Computed values

Formula & Space group & System & Functional & Remark & Result & experiment \\
\hline
orthorhombic In$_3$B$_2$PAs$_4$ & Imm2 & (100)-oriented surface, slab thickness = 7.6 Å & MS1 & doubtful: it includes the strain energy of another functional's geometry & surface energy 0.3 J/m² & - \\
orthorhombic Ag$_2$GeS$_2$Te & Imm2 & - & HISS & - & calculated E$_g$ (direct) 1.391 eV; harmonic mean of the directional hole effective masses 0.319 mₑ & - \\
trigonal Hf$_3$S$_5$Te & P3m1 & Cl incorporated on the S sublattice (site 3 of 5), site fraction 1/20 & r2SCAN & doubtful: it includes the strain energy of another functional's geometry & substitution energy 0.2 eV & - \\
rhombohedral Sn$_2$Si$_7$C & R3m & (11$\bar{2}$0)-oriented surface, slab thickness = 3.8 Å & r2SCAN & - & E$_{vac}$ − E$_{VBM}$ 4.8 eV & - \\
monoclinic Sr$_2$AuBiO$_6$ & C2/m & neutral Bi self-interstitial, 50 atoms per supercell & DSH & doubtful & calculated largest eigenvalue gap in the neighborhood of the Fermi level 1.779 eV & - \\
tetragonal Zr$_4$Au$_3$In & P4/mmm & neutral Au vacancy defect (site 2 of 3), 32 atoms per supercell & PBEsol & - & electronic DOS in a window of about ±0.4 eV centered on the Fermi energy 0.956 states/eV per atom & - \\
orthorhombic FeAl$_5$ & Pmma & - & PBEsol & - & bulk modulus 104 GPa & - \\
triclinic Cd$_5$Hg$_2$ZnS$_8$ & P1 & neutral Cd self-interstitial, 32-atom supercell, elemental reference states & r2SCAN & - & ΔE$_f$ 0.8 eV & - \\
trigonal AsP & P3m1 & - & v2-sregTM & - & calculated energy band gap 0.0 eV & AsP (alloy, Cmce): band gap 0.23 eV (FTIR absorption) \\
rhombohedral HfZr$_2$S$_3$Se$_3$ & R3 & atomically thin sheet, 2-layer & rVV10 & doubtful & electron affinity 5.3 eV & - \\
HfLi4Hg & C2/m & - & r2SCAN & - & formation energy from the elements 0.1 eV atom⁻¹ & - \\
Ti2Ru3Sb2 & R3m & - & r²SCAN+SOC & - & CBM effective mass 0.69 mₑ & - \\
Sr-åkermanite (strontium magnesium disilicate) & - & La incorporated on the Sr sublattice, site fraction 1/8 & HSE06 & doubtful: it includes the strain energy of another functional's geometry & substitution energy 1.6 eV & - \\
Mg$_2$Sc$_2$Zr & - & (001) surface slab, about 11 Å thick, orientation given in the ordered crystal's axes, with lithium in place of the outermost magnesium & PBEsol & - & workfunction 2.9 eV & - \\
monoclinic Lu$_4$B$_3$C$_4$ & P2/m & Se incorporated on the C sublattice (site 2 of 2), site fraction 1/16 & r²SCAN-L & doubtful: it includes the strain energy of another functional's geometry & substitution energy 1.3 eV & - \\
monoclinic CeY$_3$S$_6$ & P2$_1$/m & (010)-oriented surface, slab thickness = 3.9 Å & r2SCAN & - & surface energy 0.5 J/m² & - \\
tetragonal LaYAu$_4$ & P4/mmm & (110)-oriented surface, slab thickness = 10.6 Å & PBEsol & - & surface energy 0.8 J/m² & - \\
tetragonal V$_5$B$_2$Ge & I4/mcm & neutral vanadium vacancy defect (14-fold site), 32 atoms per supercell & SOGGA11 & - & electronic DOS in a window of about ±0.4 eV centered on the Fermi energy 0.545 states/eV per atom & - \\
triclinic V$_2$AgO$_6$ & P$\bar{1}$ & (100)-oriented surface, slab thickness = 13.8 Å & HISS & - & maximum spin magnetic moment on a single atom 0.606 μ_B & - \\
tetragonal Sr$_2$Rh$_4$AgSn$_3$ & P$\bar{4}$m2 & neutral Sn vacancy defect (4-fold site), 30 atoms per supercell & PBEsol & - & electronic DOS in a window of about ±0.4 eV centered on the Fermi energy 0.454 states/eV per atom & - \\
Zr5Pb3As & P63/mcm & - & r2SCAN & - & cell length a 8.752 Å; unit cell dimension c 6.041 Å & - \\
tetragonal Ta$_2$Co$_5$NiAl$_4$ & I4/mmm & - & MACE-MPA-0 (machine-learned potential) & - & isotropic aggregate V$_S$ 2.991 km s⁻¹; Debye temperature Θ$_D$ from the average sound velocity 428.5 K & - \\
monoclinic Ga$_3$N$_2$P & C2 & (100)-oriented surface, slab thickness = 5.1 Å & HSE06 & - & E$_{vac}$ − E$_{VBM}$ 6.2 eV & - \\
L10 FeNi & P4/mmm & (110) surface, 7.0 Å film & PBEsol & - & calculated energy band gap 0.0 eV & - \\
RaGa2Br6 & R3 & sheet, 4 layers & r²SCAN+D3(BJ) & - & energy of cleavage 0.2 J/m² & - \\
orthorhombic HfIrAl$_2$ & Cmcm & (010)-oriented surface, slab thickness = 4.8 Å & HSE06 & doubtful: it includes the strain energy of another functional's geometry & surface energy 2.2 J/m² & - \\
monoclinic TaNb$_7$AsP$_7$ & P2 & neutral Nb vacancy defect (site 1 of 5), 32 atoms per supercell & r2SCAN & - & electronic DOS in a window of about ±0.4 eV centered on the Fermi energy 0.385 states/eV per atom & - \\
tetragonal Y$_2$Ni$_4$Ga$_3$Si & P$\bar{4}$m2 & - & HSEsol & - & electronic DOS in a window of about ±0.4 eV centered on the Fermi energy 0.462 states/eV per atom & - \\
Co4N & Pm-3m & - & r²SCAN+rVV10 & - & electronic DOS in a window of about ±0.4 eV centered on the Fermi energy 0.865 states/eV per atom; spin polarization near the Fermi level -78.37 %; maximum spin magnetic moment on a single atom 2.107 μ_B & Co4N (Pm-3m): ordered moment 1.75 μB (film, for Co, 17 K, polarised neutron reflectivity at 0.5 T) \\
hexagonal ordered Hf$_{0.5}$Zr$_{0.5}$ & P$\bar{6}$m2 & neutral Zr-on-Hf antisite, +3% biaxial strain in the (0001) plane, 36-atom supercell & PBEsol & - & electronic DOS in a window of about ±0.4 eV centered on the Fermi energy 1.038 states/eV per atom & - \\
monoclinic ScZr$_2$Au$_6$ & C2/m & neutral Zr-on-Au antisite (next to 5 Au, 1 Sc and 4 Zr), 27-atom supercell, elemental reference states & PBEsol & - & ΔE$_f$ 1.4 eV & - \\
trigonal Sc$_4$Ni$_6$SiGe & P$\bar{3}$m1 & - & HSE06 & - & calculated energy band gap 0.0 eV & - \\